DFT results

| Formula | Symmetry | Method | Remark | Result | measured |
|---|---|---|---|---|---|
| GaZnON | Pca2₁ | r2SCAN | - | electronic dielectric constant 4.84; phonon contribution to the static permittivity 4.86; optical index n 2.20; birefringence magnitude 0.061; below-gap reflectance 0.141; α_el 6.22 Å³ per formula unit | - |
| Ba3GeO5 | P-43m | r2SCAN | - | electronic dielectric constant 3.43; phonon contribution to the static permittivity 12.5; optical index n 1.85; birefringence magnitude 0.000; below-gap reflectance 0.089; α_el 18.4 Å³ per formula unit | Ba3GeO5 (tetragonal): refractive index = 1.9 (at 589 nm, least principal value) |
| O'3-sodium nickel oxide | - | r²SCAN+U and HSE06 | - | electronic dielectric constant 5.02; phonon contribution to the static permittivity 3.81; optical index n 2.24; birefringence magnitude 0.837; below-gap reflectance 0.147; α_el 5.38 Å³ per formula unit | - |
| double perovskite Ca₂NaIO₆ | - | HSE06 | - | electronic dielectric constant 3.05; optical index n 1.75; birefringence magnitude 0.023; below-gap reflectance 0.074; α_el 12.3 Å³ per formula unit | - |
| cesium manganese chloride (CsMnCl₃) | Pm3̄m | HSE06 | - | electronic dielectric constant 3.15; optical index n 1.78; birefringence magnitude 0.000; below-gap reflectance 0.078; α_el 13.2 Å³ per formula unit | CsMnCl3 (I, R-3m): refractive index = 1.7197 (at 629 nm, along c) |
| Sr₂Sb₂O₂Se₃ | C2/m | HSE06 | - | electronic dielectric constant 9.43; optical index n 3.07; birefringence magnitude 1.494; below-gap reflectance 0.259; α_el 38.0 Å³ per formula unit | - |
| K2Ca(CO3)2 | R-3m | r2SCAN | - | electronic dielectric constant 2.47; phonon contribution to the static permittivity 4.06; optical index n 1.57; birefringence magnitude 0.157; below-gap reflectance 0.049; α_el 11.8 Å³ per formula unit | refractive index = 1.605 (at 589 nm, in the basal plane) |
| ZrCa₂Se₄ | Pbam | HSE06 | - | electronic dielectric constant 6.71; optical index n 2.59; birefringence magnitude 0.245; below-gap reflectance 0.196; α_el 28.2 Å³ per formula unit | - |
| WSnF₅ | C2/c | r²SCAN+U and HSE06 | has imaginary modes | electronic dielectric constant 2.98; optical index n 1.73; birefringence magnitude 0.087; below-gap reflectance 0.071; α_el 10.0 Å³ per formula unit; highest longitudinal-optic (LO) polar mode frequency 542 cm^-1 | - |
| CuBiSe₂ | Pnma | r²SCAN and r²SCAN+rVV10 | - | electronic dielectric constant 15.8; phonon contribution to the static permittivity 13.5; optical index n 3.97; birefringence magnitude 0.277; below-gap reflectance 0.358; α_el 19.5 Å³ per formula unit | - |
| VO(PO4) | C2/c | r2SCAN | has imaginary modes | electronic dielectric constant 6.96; optical index n 2.64; birefringence magnitude 0.822; below-gap reflectance 0.203; α_el 12.5 Å³ per formula unit; highest longitudinal-optic (LO) polar mode frequency 1205 cm^-1 | - |
| pyrochlore bismuth stannate | Fd3̄m | HSE06 | - | electronic dielectric constant 5.11; optical index n 2.26; birefringence magnitude 0.000; below-gap reflectance 0.149; α_el 20.7 Å³ per formula unit | - |
| C₂H₈Cl₂MnN₄O₂ | Iba2 | r²SCAN+rVV10 and HSE06 | - | electronic dielectric constant 2.66; phonon contribution to the static permittivity 3.70; optical index n 1.63; birefringence magnitude 0.045; below-gap reflectance 0.058; α_el 17.1 Å³ per formula unit | - |
| CsSr2Nb3O10 | P4/mmm | HSE06 | - | electronic dielectric constant 4.02; optical index n 2.01; birefringence magnitude 0.097; below-gap reflectance 0.112; α_el 28.7 Å³ per formula unit | - |
| PtSr₈Si₂O₁₄ | C2 | HSE06 | - | electronic dielectric constant 3.36; optical index n 1.83; birefringence magnitude 0.038; below-gap reflectance 0.086; α_el 38.3 Å³ per formula unit | - |
| Ba2SrV2O8 | R3m | r2SCAN | has imaginary modes | electronic dielectric constant 3.66; optical index n 1.91; birefringence magnitude 0.007; below-gap reflectance 0.098; α_el 22.2 Å³ per formula unit; highest longitudinal-optic (LO) polar mode frequency 935 cm^-1 | - |
| MoCa₃O₆ | R3̄ | r2SCAN | - | electronic dielectric constant 4.00; phonon contribution to the static permittivity 11.7; optical index n 2.00; birefringence magnitude 0.050; below-gap reflectance 0.111; α_el 16.4 Å³ per formula unit | - |
| LaSrAsS | R3m | HSE06 | - | electronic dielectric constant 7.33; optical index n 2.71; birefringence magnitude 0.229; below-gap reflectance 0.212; α_el 18.6 Å³ per formula unit | - |
| Ga₄MgO₇ | C2/c | HSE06 | - | electronic dielectric constant 3.07; optical index n 1.75; birefringence magnitude 0.047; below-gap reflectance 0.075; α_el 14.3 Å³ per formula unit | - |
| CsAuS | Cmcm | r²SCAN and r²SCAN+rVV10 | - | electronic dielectric constant 4.30; phonon contribution to the static permittivity 3.12; optical index n 2.07; birefringence magnitude 0.460; below-gap reflectance 0.122; α_el 12.1 Å³ per formula unit | - |
| Pt₂La₅O₁₂ | C2/m | HSE06 | - | electronic dielectric constant 7.83; optical index n 2.80; birefringence magnitude 1.519; below-gap reflectance 0.224; α_el 48.7 Å³ per formula unit | - |
| NiGeO₃ | R3̄ | HSE06 | - | electronic dielectric constant 4.06; optical index n 2.02; birefringence magnitude 0.003; below-gap reflectance 0.113; α_el 5.81 Å³ per formula unit | - |
| spinel MgTm₂Se₄ | - | r²SCAN and r²SCAN+rVV10 | - | electronic dielectric constant 5.62; phonon contribution to the static permittivity 6.51; optical index n 2.37; birefringence magnitude 0.000; below-gap reflectance 0.165; α_el 27.1 Å³ per formula unit | - |
| sodium tetrathiostannate (Na₄SnS₄) | P4̄2₁c | r2SCAN | - | electronic dielectric constant 3.81; phonon contribution to the static permittivity 4.06; optical index n 1.95; birefringence magnitude 0.027; below-gap reflectance 0.104; α_el 24.6 Å³ per formula unit | - |
| Sn₄Ca₃SrO₁₂ | Pm | HSE06 | - | electronic dielectric constant 3.77; optical index n 1.94; birefringence magnitude 0.007; below-gap reflectance 0.103; α_el 28.9 Å³ per formula unit | - |
| VSrSiO₅ | C2/c | HSE06 | - | electronic dielectric constant 4.17; optical index n 2.04; birefringence magnitude 0.350; below-gap reflectance 0.117; α_el 11.7 Å³ per formula unit | - |
| erbium oxysulfide (Er₂O₂S) | P3̄m1 | r2SCAN | - | electronic dielectric constant 4.74; phonon contribution to the static permittivity 8.12; optical index n 2.18; birefringence magnitude 0.012; below-gap reflectance 0.137; α_el 10.5 Å³ per formula unit | - |
| Ga₅P₃Se₃ | Pmm2 | r2SCAN | - | electronic dielectric constant 8.18; phonon contribution to the static permittivity 2.77; optical index n 2.86; birefringence magnitude 0.008; below-gap reflectance 0.232; α_el 41.5 Å³ per formula unit | - |
| gadolinium fluoride sulfate (Gd(SO₄)F) | Pnma | HSE06 | - | electronic dielectric constant 2.63; optical index n 1.62; birefringence magnitude 0.044; below-gap reflectance 0.056; α_el 8.04 Å³ per formula unit | - |
| C₁₄H₁₀O₆U | C2/m | HSE06 | - | electronic dielectric constant 2.92; optical index n 1.71; birefringence magnitude 0.297; below-gap reflectance 0.069; α_el 30.5 Å³ per formula unit | - |
| Cs₃BAs₂ | C2/c | r²SCAN and r²SCAN+rVV10 | - | electronic dielectric constant 4.47; phonon contribution to the static permittivity 3.83; optical index n 2.11; birefringence magnitude 0.399; below-gap reflectance 0.128; α_el 29.4 Å³ per formula unit | - |
| Ti₂BaF₁₀ | C2/c | HSE06 | - | electronic dielectric constant 2.49; optical index n 1.58; birefringence magnitude 0.018; below-gap reflectance 0.050; α_el 14.1 Å³ per formula unit | - |